First-principles data

Calculations on Ca6Se3O2 [C2/m] ((001) plane strained biaxially by +0.5%) with PBEsol (remark: without LO-TO splitting) yield a highest zone-center phonon of 299 cm⁻¹.

Calculations on In2GaAlAs3P [Cm] (under biaxial strain of +2% in the (001) plane, other dimensions fixed) with r2SCAN (remark: without LO-TO splitting) yield a highest zone-center phonon of 336 cm⁻¹.

With HISS, we obtain for Pt3Ni2Au [P4/mmm] (remark: doubtful; without LO-TO splitting) a highest zone-center phonon of 252 cm⁻¹.

Calculations on In4RhCu [I422] with PBEsol (remark: without LO-TO splitting) yield a highest zone-center phonon of 215 cm⁻¹.

Calculations on ordered InP0.8As0.2 [Imm2] with PET-OMAD-S (machine-learned potential) (remark: without LO-TO splitting) yield a highest zone-center phonon of 332 cm⁻¹.

With rigid-ion Morse (force field), we obtain for nickel orthosilicate spinel ((110) plane strained biaxially by +0.8%) (remark: without LO-TO splitting) a highest zone-center phonon of 881 cm⁻¹. When unstrained Ni2SiO4 (spinel, Fd-3m) is measured, the highest zone-centre phonon is 849 cm⁻¹ (Raman).

Calculations on anhydrite (calcium sulfate) (uniaxial strain ε = -1.6% along [100]) with PBEsol (remark: without LO-TO splitting) yield a highest zone-center phonon of 1130 cm⁻¹. In experiments on unstrained CaSO4 (Cmcm), the highest zone-centre phonon is 1160 cm⁻¹ (Raman).

Calculations on YGaO2S [P4mm] with PBEsol (remark: without LO-TO splitting) yield a highest zone-center phonon of 555 cm⁻¹.

With PBEsol, we obtain for LuCo4Au [F-43m] (remark: without LO-TO splitting) a highest zone-center phonon of 298 cm⁻¹.

Calculations on SrCaNI [P-3m1] ((0001) plane strained biaxially by -1%) with r2SCAN (remark: without LO-TO splitting) yield a highest zone-center phonon of 454 cm⁻¹.

Calculations on AgSi [Immm] with r2SCAN (remark: without LO-TO splitting) yield a highest zone-center phonon of 407 cm⁻¹.

With PET-OMAD-S (machine-learned potential), we obtain for InGaAsBi [I212121] (remark: without LO-TO splitting) a highest zone-center phonon of 222 cm⁻¹.